- FeBi₂F₈ in No. 12: WC net magnetic moment μ 0.36 μB/atom
- Co2TlSe2 in I4/mmm, (101) surface, 7.3 Å film: GGA-PBEsol net magnetic moment μ 0.00 μB/atom
- K₂CuO₂ in No. 139: OFR2 net magnetic moment μ 0.20 μB/atom
- elpasolite Rb₂NaCrF₆, (110)-oriented surface, 11.9 Å film: r2SCAN+rVV10 net magnetic moment μ 0.30 μB/atom
- CrCo₄ in No. 87, (110)-oriented surface, 11.6 Å film: GGA-PBEsol (remark: doubtful) net magnetic moment μ 0.80 μB/atom
- Rh4CoNi4 in I4/mmm, (110) surface, 10.8 Å film: r²SCAN net magnetic moment μ 1.04 μB/atom
- orthorhombic yttrium orthochromite, (001)-oriented surface, 10.4 Å film: GGA-PBEsol (remark: not the ground state) net magnetic moment μ 0.60 μB/atom
- FePd2Ni5 in I4/mmm, (100) surface, 7.3 Å film: GGA-PBEsol net magnetic moment μ 0.87 μB/atom
- Co₆Pd in No. 139, (100)-oriented surface, 5.1 Å film: GGA-PBEsol net magnetic moment μ 1.58 μB/atom
- HfIrCoAl in No. 216, (110)-oriented surface, 6.5 Å film: LDA net magnetic moment μ 0.00 μB/atom
- BaCuMnSe₃ in No. 63, (110)-oriented surface, 11.4 Å film: r2SCAN+rVV10 net magnetic moment μ 0.67 μB/atom
- MgNbCo₂, (110) thin film, about 11 Å thick, with Ga for the outermost Mg: GGA-PBEsol net magnetic moment μ 0.05 μB/atom
- Fe₄ZnGa in No. 12, (100)-oriented surface, 3.5 Å film: r²SCAN net magnetic moment μ 2.00 μB/atom
- L10 FeNi: WC net magnetic moment μ 1.63 μB/atom; vs observed: Fe0.5Ni0.5 (alloy, Fm-3m): saturation moment per atom 1.69 μB (experimental value quoted from Swartzendruber et al.)
- Na₃HoCl₆ in No. 14, (010)-oriented surface, 3.6 Å film: HSE net magnetic moment μ 0.40 μB/atom
- FeIr₂Pd in No. 160: GGA-PBEsol net magnetic moment μ 0.43 μB/atom